Computed values

| compound | space group | case | theory | remark | calculated band gap [eV] | lab value |
|---|---|---|---|---|---|---|
| monoclinic BiSbO$_4$ | - | - | HSE03 | - | 3.7 | - |
| CaCdF$_4$ | Pmmn, orthorhombic | - | HSE06 hybrid DFT | - | 6.3 | - |
| BiSbTe$_3$ | Cm, monoclinic | 2D form, 2 layers | r2SCAN+D3(BJ) | - | 0.6 | - |
| La$_3$YO$_6$(11-20) surface | P3m1, trigonal | 3.8 Å film | DFT (PBEsol) | - | 2.8 | - |
| In$_2$AlSb$_3$ | I-4m2, tetragonal | - | HSE06@PBE | - | 0.9 | - |
| Ga$_3$PAs$_2$(100) surface | Imm2, orthorhombic | 3.9 Å film | HSE06@PBE | - | 2.3 | - |
| Ge2Si | Pmn21 | (100) surface, 6.0 Å film, hydrogen-capped | HSE06 hybrid DFT | - | 2.3 | - |
| MnVSi$_2$(100) surface | P2$_1$, monoclinic | 4.6 Å film | DFT (PBE) | doubtful: the gap is so narrow that the bands may be crossed or inverted | 0.0 | - |
| PbBr$_2$(100) surface | P4$_2$/mnm, tetragonal | 17.6 Å film | HSE06@PBE | doubtful: the step to a band edge, which was taken from another method's bands, may not hold here | 3.3 | bulk PbBr2 (Pnma): band gap = 4.1 eV (8 K, two-photon excitation spectroscopy) |
| Cd2SeTe | R3m | (11-20) surface, 4.5 Å film | DFT (PBE) | - | 1.9 | - |
| double perovskite Ba$_2$ZnMoO$_6$ | - | - | WC | - | 2.2 | - |
| KBiS$_2$(110) surface | P4/mmm, tetragonal | 17.8 Å film | DFT (PBE) | - | 0.2 | bulk KBiS2 (R-3m): band gap = 1.55 eV (powder, diffuse reflectance) |
| BiSbS$_3$ | R3m, rhombohedral | 2D form, 3 layers | PBE+D3(BJ) | - | 0.5 | - |
| bcc Fe(110) surface | - | 13.8 Å film | r2SCAN meta-GGA | - | 0.0 | bulk Fe (Im-3m): band gap = 0 eV (a metal, no gap) |
| InAl$_2$AsSb$_2$(11-20) surface | P3m1, trigonal | 6.6 Å film | WC | - | 0.2 | - |
| MgTa2O6 | P42/mnm | (100) surface, 4.7 Å film | DFT (PBEsol) | - | 3.4 | bulk MgTa2O6 (P42/mnm): band gap = 4.28 eV (absorption edge in optical transmission) |
| TaAs(110) surface | I4$_1$md, tetragonal | 7.3 Å film | HSE06 hybrid DFT | - | 0.0 | - |
| diamond-cubic Ge | Fd-3m, cubic | - | DFT-LDA | - | 0.3 | - |
| GaAlTe2 | P3m1 | sheet, 1 layer | MS2 | - | 2.1 | - |
| diamond cubic Si | Fd-3m | - | DFT (PBEsol) | - | 0.5 | band gap = 1.12 eV (cubic, 298 K) |
| Ba$_2$Mg$_3$HfZrCo$_2$ | Pm, monoclinic | - | r2SCAN meta-GGA | - | 0.0 | - |
| CrB-type CaSi(100) surface | - | 9.0 Å film | r2SCAN meta-GGA | - | 0.0 | - |
| 1T-SnSe$_2$ | - | 2D form, 2 layers | MS2 | - | 1.0 | SnSe2 (P-3m1): band gap = 1.0 eV (n-type) |
| Ta$_3$Nb | Cmmm, orthorhombic | - | DFT (PBEsol) | - | 0.0 | - |
| AlGa$_2$N$_3$(100) surface | Imm2, orthorhombic | 6.3 Å film | HSE06@PBE | - | 3.1 | AlGa2N3 (alloy, P63mc): band gap = 4.09 eV (film, photoluminescence peak) |
| Hf2ZrS6 | C2/m | sheet, 2 layers | GLLB-SC | - | 2.2 | - |
| GaAl$_2$P$_3$(11-20) surface | P3m1, trigonal | 5.8 Å film | HSE06@PBE | - | 1.2 | - |
| CaLiAs | P-62m | - | DFT (PBE) | - | 1.3 | - |
| alpha-GeSe | - | 2D form, 3 layers | PBE+rVV10L | - | 0.9 | GeSe (Pnma): band gap = 1.26 eV (nanostructure, 4 layers, diffuse reflectance) |
| In$_2$Si$_2$O$_7$(110) surface | C2/m, monoclinic | 5.1 Å film | HSE06@PBE | - | 4.1 | - |
| orthorhombic tridymite (SiO2) | C2221 | (110) surface, 13.2 Å film | HSE06@PBE | - | 3.5 | bulk SiO2 (amorphous, fused silica): band gap = 9.0 eV (298 K) |
| MgIn2TiN4 | P-6m2 | - | HSE06 hybrid DFT | - | 1.3 | - |